{"compound": "tetragonal Zn3P2", "method": "r2SCAN0", "theoretical least direct gap [eV]": 2.04, "measured": "band gap = 1.5 eV (300 K, direct)"}
{"compound": "CoP3", "space_group": "Im-3", "method": "r2SCAN+D4", "isotropic shear modulus [GPa]": 133, "isotropic Young's modulus [GPa]": 314, "isotropic Poisson's ratio": 0.178, "elastic constant C11 [GPa]": 352, "elastic constant C12 [GPa]": 67.8, "elastic constant C13 [GPa]": 67.8}
{"compound": "tetragonal PbTiO3", "method": "AM05", "lattice constant a [Å]": 3.820, "lattice constant c [Å]": 4.561, "measured": "a = 3.899, c = 4.153 Å (tetragonal perovskite)"}
{"compound": "rhombohedral Sb", "space_group": "R-3m", "method": "r2SCAN+D4", "elastic constant C33 [GPa]": 39.3, "elastic constant C44 [GPa]": 36.3, "elastic constant C66 [GPa]": 38.5, "measured": "C33 = 42.7 GPa (single crystal, 293 K, ultrasonic), C44 = 39.5 GPa (single crystal, 298 K), C66 = 34.2 GPa (single crystal, ultrasonic pulse echo)"}
{"compound": "CuFeS2", "space_group": "I-42d", "method": "B3LYP", "energy of formation [eV per atom]": -0.6, "measured": "formation enthalpy = -193.6 kJ/mol (298.15 K)"}
{"compound": "rutile SnO2", "space_group": "P42/mnm", "method": "PBE0", "energy of formation [eV per atom]": -1.7, "measured": "formation enthalpy = -580.7 kJ/mol (tetragonal, 298 K)"}
{"compound": "rock-salt SmTe", "space_group": "Fm-3m", "system": "4f states included as valence states", "method": "PBE+U", "isotropic shear modulus [GPa]": 21.8, "isotropic Young's modulus [GPa]": 53.6, "isotropic Poisson's ratio": 0.227, "elastic constant C11 [GPa]": 81.5, "elastic constant C12 [GPa]": 8.2, "elastic constant C13 [GPa]": 8.2}
{"compound": "zinc-blende GaAs", "space_group": "F-43m", "system": "with r2SCAN cell and atomic positions", "method": "diffusion Monte Carlo", "cohesive energy [eV per atom]": 3.36, "measured": "cohesive energy = 3.25 eV per atom (zincblende)"}
{"compound": "W10O29", "space_group": "P2/m", "method": "LAK", "lattice constant a [Å]": 12.224, "lattice constant b [Å]": 3.778, "lattice constant c [Å]": 23.813, "cell angle β [degrees]": 94.93, "measured": "a = 12.08, b = 3.782, c = 23.62 Å (polycrystal, powder X-ray diffraction, on the paper's own axes)"}
{"compound": "(NH4)6Sb4(SO4)3F12", "space_group": "P3", "method": "DFT-LDA", "remark": "of the electrons alone, at long wavelengths", "refractive index": 1.67, "birefringence": 0.0217}
{"compound": "NbFeSb", "space_group": "F-43m", "method": "B3LYP", "theoretical least direct gap [eV]": 2.48}
{"compound": "Mo5Ge3", "space_group": "P63/mcm", "method": "LAK", "volume [Å³ per atom]": 16}
{"compound": "monoclinic BiMnO3", "space_group": "C2/c", "method": "MS2", "volume [Å³ per atom]": 12}
{"compound": "Pb3Bi2S6", "space_group": "Cmcm", "method": "r2SCAN meta-GGA", "elastic constant C33 [GPa]": 87.9, "elastic constant C44 [GPa]": 5.4, "elastic constant C66 [GPa]": 34.4}
{"compound": "Heusler Ni2HfGa", "method": "optB86b-vdW", "lattice constant a [Å]": 6.037, "measured": "a = 6.045 Å (diffraction)"}
{"compound": "Cs-I", "method": "LAK", "lattice constant a [Å]": 6.157, "measured": "a = 6.045 Å (bcc, probably low temperature)"}
{"compound": "antifluorite Na2Te", "system": "r2SCAN+rVV10 optimized structure", "method": "QSGW with the vertex", "theoretical least direct gap [eV]": 4.18}
{"compound": "HoB2", "space_group": "P6/mmm", "method": "vdW-DF2", "energy of formation [eV per atom]": -0.5}
{"compound": "natrotantite (Na2Ta4O11)", "system": "with r2SCAN cell and atomic positions", "method": "DD-RSH-CAM with spin-orbit coupling", "theoretical band gap [eV]": 6.1, "measured": "band gap = 4.1 eV (powder, UV-vis diffuse reflectance)"}
{"compound": "tetragonal Mo2N", "method": "DFT (PBE)", "isotropic shear modulus [GPa]": 95.8, "isotropic Young's modulus [GPa]": 259, "isotropic Poisson's ratio": 0.352, "elastic constant C11 [GPa]": 556, "elastic constant C12 [GPa]": 134, "elastic constant C13 [GPa]": 220, "measured": "Mo2N (fcc, Fm-3m): Young's modulus = 401 GPa (film, nanoindentation)"}
{"compound": "NaSc(SeO3)2", "space_group": "Pnma", "method": "DFT (PBE)", "volume [Å³ per atom]": 15, "measured": "volume = 14.24 Å³/atom (298 K, diffraction)"}
{"compound": "Tl2TeI6", "space_group": "P2_1/c", "method": "vdW-DF3-opt2", "lattice constant a [Å]": 7.675, "lattice constant b [Å]": 8.242, "lattice constant c [Å]": 13.559, "cell angle β [degrees]": 123.64, "measured": "a = 7.765, b = 8.174, c = 13.756 Å (X-ray powder diffraction, on the paper's own axes)"}
{"compound": "cubic SrTiO3", "space_group": "Pm-3m", "method": "DFT (PBE)", "electronic permittivity": 6.29, "measured": "electronic permittivity = 6.1 (refractive index squared)"}
{"compound": "D022 TiAl3", "method": "HSE06 hybrid DFT", "lattice constant a [Å]": 3.817, "lattice constant c [Å]": 8.597, "measured": "a = 3.854, c = 8.584 Å (DO22, powder diffraction)"}